Calculated properties

Compound; Symmetry; Case; Method; Result; experiment
Sc3In2N5; Immm; (010) surface, 9.1 Å film; PBEsol; "mean nearest-neighbour (NN) spacing 2.220 Å; film thickness measured between the outermost atomic centers 6.917 Å; shortest interatomic distance 2.152 Å"; -
BaNi2As2; C2/m; (001) surface, 3.9 Å film; optB88-vdW; density of states N(E) averaged over approximately EF ± 0.2 eV 0.555 states/eV per atom; -
hafnium zirconium oxide (HfZrO4); Pc, no. 7; neutral Hf_Zr defect, 24-atom cell; LDA; "average outward displacement of the defect's nearest neighbors -0.010 Å; largest displacement of a host atom 0.013 Å"; -
ZrPtS2Se2; Pm; -; PBE+D3(BJ); volume per atom 20.8 A^3/atom; -
intermetallic Be3Mn; Pm-3m, no. 221; (111) surface plane, 5.6 Å film; r2SCAN; magnetic moment per atom 0.52 Bohr magnetons per atom; -
copper vanadium oxide (CuV2O6); P-1, no. 2; (100) surface plane, 10.4 Å film; PBEsol; magnetic moment per atom 0.11 Bohr magnetons per atom; -
dyscrasite (Ag3Sb); Pmm2, no. 25; -; PBEsol; density of states N(E) averaged over approximately EF ± 0.4 eV 0.284 states/eV per atom; -
calcium cobalt arsenide (CaCo2As2); I4/mmm, no. 139; Ge_As defect, 25% Ge; PBEsol; "density of states N(E) averaged over approximately EF ± 0.4 eV 0.687 states/eV per atom; total spin magnetic moment of the cell 2.062 Bohr magnetons; maximum site-projected spin moment 0.525 Bohr magnetons"; -
RbMgBO3; P63/mmc, no. 194; Si_B defect, 1 in 6; PBEsol; "total spin magnetic moment of the cell 1 Bohr magnetons; maximum site-projected spin moment 0.085 Bohr magnetons"; -
intermetallic CoNi2; P-3m1, no. 164; (0001) surface plane, 6.0 Å film; r2SCAN; "density of states N(E) averaged over approximately EF ± 0.2 eV 0.876 states/eV per atom; spin polarization P close to the Fermi level -67.70 %; maximum site-projected spin moment 1.903 Bohr magnetons"; -
CdI2-type MgI2; P-3m1, no. 164; sheet, 3 layers; LDA; energy of cleavage 0.18 J/m^2; -
alpha-cristobalite SiO2; P41212, no. 92; (001) surface plane, 10.6 Å film; HSE06@PBE; CBM depth below vacuum 3.97 eV; SiO2 (phase not stated): electron affinity = 0.9 eV
aluminum gallium phosphide (AlGaP2); P-4m2, no. 115; -; r2SCAN; "highest Γ-point phonon frequency of the simulation cell 439.4 cm^-1; energy relative to the composition-weighted average of GaP and AlP in their F-43m forms 3.595 meV atom⁻¹"; -
hafnium zirconium silicide (HfZrSi2); Pmc21, no. 26; (010) surface plane, 10.6 Å film; PBE; density of states N(E) averaged over approximately EF ± 0.2 eV 0.657 states/eV per atom; -
Ga4AlP4As; Cm, no. 8; -; r2SCAN; E_form -0.55 eV per atom; -
intermetallic Co3NiAl4; Im-3m, no. 229; -; PBEsol; magnetic moment per atom 0.09 Bohr magnetons per atom; -
rutile GeO2; P42/mnm; (110) surface, 6.3 Å film; PBEsol; CBM depth below vacuum 6.37 eV; -
Si2CGe; Cm, no. 8; -; PBEsol; volume per atom 15.0 A^3/atom; -
BN; -; C_N defect in a sheet, 6.25% C; PBEsol; ionization potential 5.66 eV; -
magnesium zinc oxide (MgZn3O4); R3m, no. 160; (11-20) surface plane, 8.1 Å film; HSEsol; theoretical Eg 3.17 eV; Mg0.25Zn0.75O (alloy, wurtzite, P63mc): band gap = 3.8 eV (film, 300 K, optical absorption)
hafnium zirconium niobium nitride (HfZrNbN3); Fmm2, no. 42; -; revPBE; volume per atom 11.7 A^3/atom; -
CaC2-type LuC2; -; (100) surface plane, 5.3 Å film; SevenNet-0 (machine-learned potential); surface energy σ 1.02 J/m^2; -
niobium molybdenum nitride (NbMoN2); P-6m2, no. 187; (11-20) surface plane, 5.8 Å film; r2SCAN; density of states N(E) averaged over approximately EF ± 0.2 eV 0.640 states/eV per atom; -
barium tantalum sulfide (BaTaS3); P63/mmc, no. 194; (10-10) surface plane, 11.7 Å film; PBE; work function Φ 2.94 eV; -